DFT results

1. orthorhombic Sc5SeS4 in Immm, #71, -0.5% [100] uniaxial strain: HSEsol volume 17.5 Å³ per atom
2. triclinic Ag3AuHg2O8 in P-1, #2, +2% [100] uniaxial strain: SevenNet-0 (machine-learned potential) volume 13.9 Å³ per atom
3. monoclinic PtFe4Ni3 in C2, #5, +1.5% [100] uniaxial strain: PET-OMat-S (machine-learned potential) volume 12.0 Å³ per atom
4. Ga3AlN2As2 in Pm, +2% biaxial strain in the (001) plane: PET-OMat-S (machine-learned potential) volume 17.3 Å³ per atom
5. rhombohedral In4BNP4 in R3m, #160, -1.2% [0001] uniaxial strain: PBEsol volume 20.3 Å³ per atom
6. cubic CrIr3 in Pm-3m, #221: LAK volume 14.2 Å³ per atom
7. Zr10Cu4InGa in Cmmm: MACE-MPA-0 (machine-learned potential) volume 19.4 Å³ per atom
8. hexagonal ZrMnGaC in P-6m2, #187: PBEsol volume 13.5 Å³ per atom
9. TaRh5 in Cmmm: r2SCAN+D3(BJ)-ATM volume 14.2 Å³ per atom
10. Pb2SiC in R3m, at 1.5 GPa: PBEsol volume 20.7 Å³ per atom
11. rhombohedral Co3Ge2S2 in R-3m, #166: MACE-MPA-0 (machine-learned potential) volume 14.1 Å³ per atom
12. trigonal VSnS3Se in P3m1, #156: rVV10 volume 21.2 Å³ per atom
13. CeRuBiO in P4/nmm: HSE06 volume 20.3 Å³ per atom
14. SrCu2GeSb2 in P-3m1, -1% biaxial strain in the (0001) plane: PET-MAD-S 1.6 (machine-learned potential) volume 22.5 Å³ per atom
15. trigonal AlGa5N5As in P3m1, #156, under 3 GPa: rev-vdW-DF2 volume 12.8 Å³ per atom
16. rhombohedral LuNi4Ga2Al in R-3m, #166, -0.5% (10-10) biaxial strain: HSE06 volume 13.8 Å³ per atom
17. tetragonal Co7GeSi6 in P4/mmm, #123: PBEsol volume 10.7 Å³ per atom
18. hexagonal TaNi5 in P-62m, #189: PBEsol volume 11.4 Å³ per atom
19. cubic Hf2RuIr in Fm-3m, #225: PBEsol volume 16.7 Å³ per atom
20. tetragonal Ag2Al in I4/mmm, #139: PBEsol volume 16.0 Å³ per atom
21. tetragonal HfTiCu in P4/nmm, #129: PBEsol volume 16.4 Å³ per atom
22. orthorhombic La2Pt3Zn3 in Amm2, #38: r2SCAN volume 20.3 Å³ per atom
23. Sr2Ni3O5 in Immm: MACE-MPA-0 (machine-learned potential) volume 12.9 Å³ per atom
24. trigonal NbPt2Se3Te3 in P3m1, #156: rev-vdW-DF2 volume 23.9 Å³ per atom
25. beta-LiVPO5: PBEsol volume 10.4 Å³ per atom
26. hexagonal indium(III) phosphide (InP) in P63/mmc, #194: SCAN+rVV10 volume 20.7 Å³ per atom [observed: InP (F-43m): volume 25.41 Å³/atom (diffraction)]
27. tetragonal carbon dioxide (CO2) in P42/mnm, #136, under 2 GPa: HSE06+D3 volume 12.9 Å³ per atom [observed: CO2 (Pa-3) at ambient pressure: volume 14.82 Å³/atom (150 K, diffraction)]
28. rhombohedral MgZr2Pt4Zn in R-3m, #166, R-3m chemical order, 50% hetero-pairs: r2SCAN volume 17.2 Å³ per atom
29. monoclinic MoAsP in P2/c, #13: r2SCAN volume 15.9 Å³ per atom
30. C3BrN in P21/m, at 2 GPa: HSE06+D3 volume 17.1 Å³ per atom
31. La4O3 in I4/mmm: r2SCAN volume 19.8 Å³ per atom
32. Cd3Zn5Te8 in R3m, at 3 GPa: PET-OMAD-S+D3(BJ) (machine-learned potential) volume 27.6 Å³ per atom